- Bi₂Ge₃Se₆ (space group R3m): r²SCAN+rVV10 density of states at the Fermi energy including spin-orbit interaction 0.19 per eV per atom
- AgBiCl₆Cs₂ double perovskite (space group Fm-3m): r²SCAN+rVV10 mean on-site force constant Φ_ii of Cs 16 N/m, mean on-site force constant Φ_ii of Ag 52 N/m, mean on-site force constant Φ_ii of Bi 146 N/m, mean on-site force constant Φ_ii of Cl 45 N/m
- MoP₄ (space group C2/c), conduction electrons: r²SCAN + spin-orbit coupling (remark: The undoped crystal's own electrons and holes change the coefficient by 10 μV/K or more up to 10²⁰ per cm³ at 300 K, up to 10²⁰ at 600 K and up to 10²¹ at 900 K, and the second set's often at heavier doping and lower temperature too. Those values hang on the overlap, and on giving electrons and holes the same relaxation time. r2SCAN can close a real gap. HSE06 gives these bands a gap of 0.03 eV) thermoelectric power at 600 K and a carrier density of 1e+18 cm⁻³ -19 uV/K, thermoelectric power at 600 K and a carrier density of 1e+19 cm⁻³ -20 uV/K, thermoelectric power at 600 K and a carrier density of 1e+20 cm⁻³ -35 uV/K, thermoelectric power at 600 K and a carrier density of 1e+21 cm⁻³ -60 uV/K
- ZnMnSnF6 (space group P-31c): r²SCAN+U E above hull 60 meV/atom, ρ 4.49 g/cm3, spin-orbit-corrected formation energy per atom -2.595 eV atom⁻¹
- MgMoO₄·H₂O (space group P-1): r2SCAN meta-GGA average volume per atom 11.8 Å3/atom [experiment: volume = 11.79 Å³/atom (diffraction)]
- GaO₄ScZn (space group R3m), hole-type charge carriers: r²SCAN + spin-orbit coupling max. power factor/τ (T = 300 K) 12 ×10¹⁰ W/(m K² s), max. power factor/τ (T = 600 K) 25 ×10¹⁰ W/(m K² s), max. power factor/τ (T = 900 K) 37 ×10¹⁰ W/(m K² s)
- As₂BaCr₂ (space group I4/mmm): DFT (PBEsol) electrical resistivity at 300 K 67.0 micro-ohm cm [experiment: resistivity = 136 μΩ cm (ThCr2Si2 type tetragonal, single crystal, in the basal plane, 300 K, electrical transport)]
- Al₂S₄Zn (space group I-42m): r2SCAN meta-GGA highest electromechanical coupling k² in the thickness-shear mode 0.8 %, thin-film piezo coefficient e31f (max.) 0.18 C m⁻², maximum energy harvesting figure of merit 0.48 GPa